{"compound": "Pb2Li2STeF2", "space_group": "P4mm, no. 99", "method": "rev-vdW-DF2", "V/N [Å3/atom]": 19.9}
{"compound": "AgS2TaO7", "space_group": "Cmcm", "system": "+0.8% biaxial strain in the (100) plane", "method": "r²SCAN+D3(BJ)", "V/N [Å3/atom]": 13.6}
{"compound": "Mg2Hg3Te5", "space_group": "I-4m2, no. 119", "system": "-0.8% biaxial strain in the (001) plane", "method": "r2SCAN meta-GGA", "V/N [Å3/atom]": 34.6}
{"compound": "ZnIn2PbAs4", "space_group": "I-42m, no. 121", "method": "DFT (PBEsol)", "elastic stiffness coefficient c44 [GPa]": 34.47, "Poisson's ratio ν_H in the Hill approximation": 0.298, "longitudinal sound velocity v_l (polycrystalline) [km/s]": 3.822, "v_t (polycrystal) [km/s]": 2.049, "θ_D from elastic constants [K]": 226.2}
{"compound": "tin selenide (SnSe)", "space_group": "Pm-3m, no. 221", "method": "HSE06 hybrid DFT", "near-Fermi-level density of states (DOS, window half-width ≈ 0.2 eV) [states/eV per atom]": 0.368}
{"compound": "PbSnS3", "space_group": "Cmcm", "experimental value": "PbSnS3 (orthorhombic, Pnma): band gap = 1.05 eV", "method": "HSE06 hybrid DFT", "theoretical bandgap [eV]": 1.63}
{"compound": "γ-Cu3Sn", "experimental value": "Cu3Sn (Cmcm): volume = 14.27 Å³/atom (293 K, diffraction)", "method": "r2SCAN meta-GGA", "V/N [Å3/atom]": 14.1}
{"compound": "MoIr3Si5", "space_group": "P3m1, no. 156", "method": "DFT (PBEsol)", "bulk modulus [GPa]": 210}
{"compound": "HfLi4Zn", "space_group": "F-43m, no. 216", "method": "DFT-LDA", "remark": "doubtful: it includes the strain energy of another functional's geometry", "formation enthalpy [eV atom⁻¹]": 0.22}
{"compound": "YCuSnS3", "space_group": "P2_1/m, no. 11", "system": "+1.5% biaxial strain in the (001) plane", "method": "r2SCAN meta-GGA", "theoretical minimum direct energy gap [eV]": 1.781}
{"compound": "SiSn", "space_group": "P6_3mc, no. 186", "method": "GW (G₀W₀@PBE)", "theoretical bandgap [eV]": 0.57}
{"compound": "MoNi3", "space_group": "P6_3/mmc, no. 194", "experimental value": "MoNi3 (Pmmn): volume = 11.90 Å³/atom (diffraction)", "method": "EAM (force field)", "V/N [Å3/atom]": 11.9}